Calculations on AlPGeS (P3m1, No. 156) with BEEF-vdW yield an atomic volume of 23.7 A^3/atom.

With BEEF-vdW, we obtain for AgPO3 (C2/m) an atomic volume of 11.6 A^3/atom. Measurements on AgPO3 (P21/c) find a volume of 13.24 Å³/atom (293 K, diffraction).